Compound	Space group	System	measured	Theory	Remark	Result
Ba2ZrTiO6	Amm2	-	Ba2ZrTiO6 (alloy, Pm-3m): band gap = 3.3 eV (diffuse reflectance)	PBE+U	-	calculated energy gap 2.9 eV
Ba$_4$CdO$_5$	#139	cell parameters taken from Ba$_4$SrO$_5$	-	DFT (PBE)	-	average nearest-neighbor distance ⟨d$_{NN}$⟩ 2.508 angstrom; ⟨d⟩ from the Cd site to its 6 NNs 2.620 angstrom
MgGa$_2$Se$_4$ (magnesium gallium selenide)	#121	-	-	DFT (PBE)	-	formation enthalpy -0.8 eV atom⁻¹
MnNiSeTe	#156	-	-	PET-OMat-S (machine-learned potential)	without LO-TO splitting	top zone-centre optical mode 178 cm^-1
ordered Cd$_{0.5}$Zn$_{0.5}$Cl$_2$	#82	under biaxial strain of -1.5% in the (100) plane	-	DFT (PBEsol)	-	lattice parameter c 10.38 angstrom; crystallographic density D$_x$ 3.224 g/cc; average nearest-neighbor distance ⟨d$_{NN}$⟩ 2.297 angstrom; min. Zn–1NN distance 2.262 angstrom; maximum first-shell bond length around zinc 2.263 angstrom
SnSi$_5$	#119	-	-	DFT-LDA	without LO-TO splitting	top zone-centre optical mode 487 cm^-1
YIn$_2$GaO$_6$	#146	-2% [1$\bar{1}$00] uniaxial strain	-	DFT (PBE)	doubtful	directionally averaged hole effective mass (harmonic mean) 1.776 m_e
gaspéite (nickelous carbonate)	-	-	volume = 8.98 Å³/atom (diffraction)	MACE-MPA-0 (machine-learned potential)	not the ground state	volume 9 Å³/atom
ordered W$_{0.75}$Mo$_{0.25}$SeTe	#156	-	-	rev-vdW-DF2	-	volume 23 Å³/atom
CaAgGe	P-62m	+1.5% biaxial strain in the (0001) plane	-	rSCAN	-	volume 22 Å³/atom
ordered Ta$_{0.75}$Nb$_{0.25}$N	#5	[010], [100] shear strain component = +2.25%	-	rev-vdW-DF2	-	directionally averaged hole effective mass (harmonic mean) 0.178 m_e
Hf4TaC5	I4/mmm	-	-	DFT (PBEsol)	-	density of states N(E) averaged over approximately E$_F$ ± 0.2 eV 0.184 states/eV per atom
rutile germanium(IV) oxide	-	-	highest zone-centre phonon = 870 cm⁻¹ (rutile, single crystal, B2g, Raman)	r²SCAN+D3(BJ)-ATM	without LO-TO splitting	top zone-centre optical mode 861 cm^-1
tetragonal CdNiLa2Sb4	P-4m2	-	-	DFT (PBE)	-	formation enthalpy -0.7 eV atom⁻¹
sphalerite zinc telluride	-	under biaxial strain of +0.8% in the (001) plane	unstrained ZnTe (F-43m): volume = 28.22 Å³/atom (diffraction)	rSCAN	-	volume 29 Å³/atom
HfSn$_3$S$_8$	#166	-	-	r2SCAN meta-GGA	-	directionally averaged hole effective mass (harmonic mean) 0.881 m_e